First-principles data

Compound, Symmetry, Case, Functional, Remark, Result, observed
CaF2, Fm-3m, +1.12% shear strain between [001] and [110], DFT (PBEsol), without LO-TO splitting, highest zone-center phonon 320 cm-1, "unstrained CaF2 (fluorite, Fm-3m): highest zone-centre phonon 323 cm⁻¹ (single crystal, 300 K, Raman spectroscopy)"
orthorhombic Ga1 Te3 Y1, "Cmc21, No. 36", -, rVV10, -, volume 34.8 Å³/atom, -
ScHfS, P4/nmm, -, HISS, -, density of states within about 0.2 eV of the Fermi level 0.525 states/eV per atom, -
wurtzite CdS, "P63mc, No. 186", "biaxial ε_∥ = +1.5%, (0001) plane", PBEsol+D3, -, "energy relative to the unstrained cell 3.194 meV/atom; mean in-plane stress, positive in tension 1.347 GPa", -
Ti6PtAl2, P-62m, -, PET-OMAD-S (machine-learned potential), -, volume 16.4 Å³/atom, -
tetragonal Cl2 H1 K1, "I4/mcm, No. 140", -, DFT (PBEsol), -, formation energy -1.34 eV/atom, -
L12 AuPd3, -, -, DFT (PBEsol), -, density of states within about 0.2 eV of the Fermi level 1.355 states/eV per atom; mean Fermi velocity 2.840 10⁵ m/s, -
tetragonal P1 Si1 Ta1, "P4/nmm, No. 129", -, HSEsol, -, theoretical band gap 0.00 eV, -
orthorhombic Rh1 Ru1, "Pmma, No. 51", -, r2SCAN meta-GGA, -, electron-phonon coupling constant λ 0.551; electrons' mean free path at 300 K 5.408 nm, -
rhombohedral Ga1 N1, "R3m, No. 160", "biaxial ε_∥ = +0.8%, (0001) plane", Tersoff (force field), -, volume 11.5 Å³/atom, unstrained Ga1 N1 (P63mc): volume 11.52 Å³/atom (diffraction)
orthorhombic Mg5 S1 Se4, "Immm, No. 71", under 6 GPa, DFT (PBEsol), without LO-TO splitting, highest zone-center phonon 339 cm-1, -
tetragonal Cd1 In1 Ir4 Si2 Sr4, "I4mm, No. 107", -, r2SCAN meta-GGA, -, lowest optical phonon at the zone centre (negative if imaginary) 58.97 cm⁻¹, -